DFT results

| formula | symmetry | case | theory | remark | result | observed |
|---|---|---|---|---|---|---|
| Nb$_2$Ru$_3$Al | Cmmm | - | HSE06 | - | mean atomic volume 15 Å³/atom | - |
| Na$_2$Bi$_2$O$_2$SSe | P4mm | [001] axis strained uniaxially by -1.5% | PBEsol | - | mean atomic volume 19 Å³/atom | - |
| SrPbS$_2$ | P4/mmm | - | WC | - | mean atomic volume 26 Å³/atom | - |
| MoNi4 | I4/m | - | AM05 | - | computed VBM–CBM gap 0.0 eV | band gap = 0 eV (metallic, no gap) |
| MgSc$_2$In | Fm$\bar{3}$m | - | r2SCAN | - | electron-phonon resistivity at 300 K 25 μΩ·cm | - |
| germanium dichloride | P2$_1$2$_1$2$_1$ | - | LDA | - | mean atomic volume 24 Å³/atom | - |
| Ti$_2$NbGa | Fm$\bar{3}$m | - | PBEsol | - | bulk modulus K 145 GPa | - |
| CsSeO4 | P-1 | - | HSE06 | - | bulk modulus K 11 GPa | - |
| KMgCuS$_2$ | P2/c | +4.5% shear deformation between [001] and [010] | r²SCAN+D3(BJ)-ATM | - | computed minimum direct band gap 2.780 eV | - |
| Cs2SeBr6 | Fm-3m | - | PBEsol | - | lowest zone-center optical phonon frequency (negative if imaginary) 38.12 cm-1 | - |
| Zr$_2$Ga | I4/mcm | - | LAK | - | DOS within ~0.2 eV of E$_F$ 0.891 states/eV per atom | - |
| ordered AlSeCl$_{0.5}$Br$_{0.5}$ | Cm | - | PET-OMAD-S+D3(BJ) (machine-learned potential) | doubtful: it relaxed to a cell whose proportions differ from the given one's by over 8% | enthalpy of formation -1.1 eV atom⁻¹ | - |
| ordered Mg$_{0.5}$Cd$_{0.5}$Sc$_4$Zr | I4/mmm | - | r²SCAN+D3(BJ) | - | DOS within ~0.4 eV of E$_F$ 1.299 states/eV per atom | - |
| YRu$_2$GeP | I4mm | - | r2SCAN | - | DOS within ~0.2 eV of E$_F$ 0.329 states/eV per atom; ħω_p (directional average) 4.672 eV; ħω_p,ab 3.927 eV; unscreened plasma frequency along c 5.887 eV; mean ρ$_0$ × λ over crystal directions 15.00 10⁻¹⁶ Ω m²; resistivity–mean free path product in the basal plane 20.83 10⁻¹⁶ Ω m² | - |
| La2In2TeSe3 | Pm | - | r²SCAN+SOC | - | mean atomic volume 28 Å³/atom | - |
| germanium diselenide | P3$_1$21 | - | mBJ | - | computed VBM–CBM gap 1.8 eV | GeSe2 (amorphous): optical gap = 2.18 eV (298 K, Tauc gap) |
| YScCu$_2$O$_2$Te$_2$ | P4mm | lattice parameters set to YScCu$_2$O$_2$Se$_2$ values | r²SCAN+D3(BJ)-ATM | - | lowest zone-center optical phonon frequency (negative if imaginary) 79.30 cm-1; ⟨ε$_∞$⟩ 9.357; n$_∞$ (orientational average) 3.059 | - |
| Sn$_2$PbSi | I$\bar{4}$2d | [110] axis strained uniaxially by -1% | r2SCAN | - | mean lateral strain ε$_{lat}$ 0.247 % | - |
| Ga2O3 | Pbcn | +2% uniaxial strain along [001], other dimensions held | HSE06 | - | nearest-neighbor distance averaged over all atoms 1.942 Å; shortest O nearest-neighbour distance 1.940 Å; first-shell O bond distance (max.) 2.122 Å | - |
| LiGaSeS | I2$_1$2$_1$2$_1$ | - | HSEsol | - | lowest zone-center optical phonon frequency (negative if imaginary) 88.85 cm-1 | - |
| RbPN2 | Fd-3m | - | PET-OMat-S (machine-learned potential) | - | enthalpy of formation -0.5 eV atom⁻¹ | - |
| HfNbC$_2$ | R3m | - | HSE12s+SOC | - | mean atomic volume 12 Å³/atom | - |
| Ti4Fe | I4/m | +1.6% biaxial strain in the (001) plane | EAM (force field) | - | lowest zone-center optical phonon frequency (negative if imaginary) 138.1 cm-1 | - |
| BaSrCaFeO5 | Imm2 | at 8 GPa | PET-OMat-S (machine-learned potential) | without LO-TO splitting | highest optical phonon frequency at Γ 637 cm-1 | - |
| Li2CdGeSe2Te2 | Fmm2 | - | TASK | - | computed VBM–CBM gap 1.5 eV | - |
| BaPdO3 | C2/m | - | MACE-MPA-0 (machine-learned potential) | - | enthalpy of formation -1.6 eV atom⁻¹ | - |
| LaHf$_2$Zn$_3$In$_6$ | C2/m | - | r2SCAN | - | average distance d$_{avg}$ from Hf to the 12 nearest atoms 3.090 Å; average distance d$_{avg}$ from La to the 12 nearest atoms 3.175 Å | - |
| SrBiBO$_4$ | C2/m | lattice parameters set to BaBiBO$_4$ values | PBEsol | - | static dielectric constant 25 | - |
| L12 Al$_3$Y | Pm$\bar{3}$m | - | r2SCAN | - | theoretical density 3.687 g/cm3; nearest-neighbor distance averaged over all atoms 3.002 Å; unit-cell parameter a 4.245 Å; mean distance between the aluminum site and the 12 closest atoms 3.002 Å | Al3Y (hexagonal, high-temperature): density = 3.6 g/cm³ |
| Sc3Zn2Ga | P-3m1 | - | PBEsol | - | lowest zone-center optical phonon frequency (negative if imaginary) 100.7 cm-1 | - |
| Cs$_2$Y$_2$CaMgSe$_6$ | Amm2 | - | PBEsol | - | polycrystalline transverse sound velocity 1.699 km/s; elastic Debye temperature θ$_D$ 177.2 K | - |
| AlB2-type scandium diboride | - | - | r2SCAN | doubtful: two programs disagree under PBEsol | c-axis resistivity due to electron-phonon scattering at 300 K 9.269 μΩ·cm | resistivity = 55 μΩ cm |